In4Br7 (R-3m): calculated and measured properties

### Volume
| source | value | notes |
|---|---|---|
| lab | 35.09 Å³/atom | diffraction |
| PBEsol | 34 Å³/atom | calculated |
| r2SCAN | 36.2 Å³/atom | calculated |
| PET-MAD-S 1.6 (machine-learned potential) | 36.04 Å³/atom | calculated |
| LDA | 32.12 Å³/atom | calculated |
| r2SCAN+rVV10 | 34.18 Å³/atom | calculated |

### Lattice constant c
| source | value | notes |
|---|---|---|
| lab | 46.577 Å | diffraction |
| r2SCAN | 47.07 Å | calculated |

### Lattice constant a
| source | value | notes |
|---|---|---|
| lab | 7.577 Å | diffraction |
| r2SCAN | 7.656 Å | calculated |